Simulation summary

1. Mg₁₄MnBi (P-6m2), Mnᵢ (q = 0) center, 32-atom cell: DFT-PBEsol (remark: doubtful: this method may have relaxed the cell to another structure than the given one) degree of spin polarisation around EF -12.46 %, net spin magnetic moment per cell 5.821 μ_B
2. paramontroseite VO₂ (Pnma), Sn_{V} center, 1 in 8: hybrid DFT (HSE06) (remark: doubtful: the cell isn't fully relaxed) near-Fermi-level density of states (DOS, window half-width ≈ 0.4 eV) 0.000 states/eV per atom, net spin magnetic moment per cell 7 μ_B, maximum spin magnetic moment on a single atom 0.881 μ_B
3. RbSbO2 (C2/c): hybrid DFT (HSE06) a 8.040 angstrom, unit cell dimension b 9.377 angstrom, length of lattice vector c 5.579 angstrom, density ρ 4.548 g/cm^3, mean nearest-neighbour distance 2.176 angstrom, angle β between the conventional lattice vectors a and c 123.8 °
4. La₃HfBi₅ (P6₃/mcm), Nb_{Hf} center, 1 in 4: r2SCAN+SOC (remark: doubtful) near-Fermi-level density of states (DOS, window half-width ≈ 0.4 eV) 0.323 states/eV per atom
5. Ba₂CaMg₃ (P4/mmm), Sr_{Ca} center, 1 in 4: rMS-RPBEl near-Fermi-level density of states (DOS, window half-width ≈ 0.4 eV) 0.950 states/eV per atom
6. Ta₅Pd (P4/mmm): DFT-PBEsol near-Fermi-level density of states (DOS, window half-width ≈ 0.2 eV) 0.965 states/eV per atom, GH 60.11 GPa, Hill-averaged Young's modulus 164.9 GPa, elastic stiffness c11 276.6 GPa, elastic stiffness c12 206.3 GPa, elastic stiffness c13 170.5 GPa
7. B₂PSb(11-20) surface (R3m), 6.9 Å film: DFT-PBEsol surface energy 1.25 J m-2
8. Mg5HfAg4 (P4/mmm): DFT (r2SCAN) a 3.176 angstrom, length of lattice vector c 18.58 angstrom, density ρ 6.481 g/cm^3, mean nearest-neighbour distance 2.885 angstrom, separation of the closest pair of atoms 2.852 angstrom
9. Ga₄SnSb₂Se (I-42m): hybrid DFT (HSE06) calculated max. energy gap near EF 0.566 eV, calculated energy of the lowest unoccupied state relative to the highest occupied state 0.566 eV
10. Mn5Co (P-62m): MEAM (force field) bulk modulus 148 GPa
11. BaPt₄In₆ (P-6m2): TM near-Fermi-level density of states (DOS, window half-width ≈ 0.4 eV) 0.359 states/eV per atom
12. MgV2O4 (I41/amd): DFT-PBEsol (remark: not the ground state) near-Fermi-level density of states (DOS, window half-width ≈ 0.4 eV) 0.646 states/eV per atom, degree of spin polarisation around EF 72.79 %, maximum spin magnetic moment on a single atom 1.497 μ_B [experimental value: ordered moment = 0.7 μB (for V, neutron diffraction)]
13. KSnH (P21/m), (010) surface, 9.2 Å film: hybrid DFT (HSE06) surface energy 0.43 J m-2
14. Sc2GeN (R-3m), neutral Sc vacancy, 28-atom cell: DFT (r2SCAN) mean radial shift ⟨Δr⟩ of the defect's first neighbours (negative if inward) 0.175 angstrom, largest displacement of a host atom 0.208 angstrom
15. Cs₂NaTiBr₆ (Fm-3m): hybrid DFT (HSE06) maximum spin magnetic moment on a single atom 0.913 μ_B
16. CrAg7 (Fm-3m): DFT (r2SCAN) near-Fermi-level density of states (DOS, window half-width ≈ 0.4 eV) 0.287 states/eV per atom, degree of spin polarisation around EF -9.22 %, maximum spin magnetic moment on a single atom 4.179 μ_B